DFT results

Compound & Space group & System & Theory & Remark & Atomic volume [Å³ per atom] & measured \\
\hline
Ni$_{0.875}$Zn$_{0.125}$O & Fm$\bar{3}$m & randomly mixed alloy & r²SCAN+U & - & 9.2 & - \\
As$_2$CaRu$_2$ & I4/mmm & - & r²SCAN & - & 18.1 & - \\
CdSTe (Te content 50%) & P6$_3$mc & randomly mixed alloy & r²SCAN+rVV10 & - & 29.5 & - \\
BrPaSi & R$\bar{3}$m & - & r²SCAN+rVV10 & - & 24.9 & - \\
Fe$_3$GeTe$_2$ & P6$_3$/mmc & - & r²SCAN+rVV10 & - & 19.4 & - \\
Br$_2$CeNdO$_2$ & P4mm & - & r²SCAN+rVV10 & - & 20.5 & - \\
O$_{10}$P$_2$SrV$_2$ & Fdd2 & - & r²SCAN+U & - & 11.5 & volume = 11.50 Å³/atom (293 K, diffraction) \\
YV$_{0.375}$Al$_{0.625}$O$_3$ & Pnma & randomly mixed alloy & r²SCAN+U & - & 10.6 & - \\
CuIn0.75Al0.25Te2 & I-42d & random alloy & r²SCAN+rVV10 & - & 29.1 & - \\
W$_{0.65}$V$_{0.35}$S$_2$ & R3m & randomly mixed alloy & r²SCAN+rVV10 & - & 17.8 & - \\
Ni0.125Mg0.875O & Fm-3m & random alloy & r²SCAN+U & - & 9.3 & - \\
FPSi & R3m & - & r²SCAN+rVV10 & - & 19.0 & - \\
Ni0.125Zn0.875TiO3 & R-3 & random alloy & r²SCAN+U & - & 10.3 & - \\
Mn$_{0.25}$Y$_{0.75}$CoGe & Pnma & randomly mixed alloy & r²SCAN & One of its two starts of the spins gave no result, and may have been far lower, so its energies are only upper limits & 16.8 & - \\
O$_2$Rb$_3$Tl & Pmmn & - & r²SCAN+rVV10 & - & 27.0 & - \\
AgCrF6 & P-1 & - & r²SCAN+U+rVV10 & - & 12.4 & - \\
BrCl$_7$Ti$_3$ & P1 & - & r²SCAN+U+rVV10 & - & 23.9 & - \\
Gd$_8$O$_8$Sn$_3$ & C2/m & - & r²SCAN & - & 19.7 & - \\
AuBrSe$_2$ & Cm & - & r²SCAN+rVV10 & - & 25.1 & - \\
CdZnSe2 & P-4m2 & - & r²SCAN+rVV10 & - & 25.3 & - \\
Cl$_6$Na$_2$Pd & R$\bar{3}$ & - & r²SCAN+rVV10 & - & 22.9 & - \\
Ag$_{0.492}$Rh$_{0.508}$ & Fm$\bar{3}$m & randomly mixed alloy & r²SCAN & - & 15.4 & - \\
SrZr0.25Hf0.75O3 & Pnma & random alloy & r²SCAN & - & 13.7 & - \\
CaGeO3 perovskite & Pnma & - & r²SCAN & - & 10.4 & volume = 10.32 Å³/atom (diffraction) \\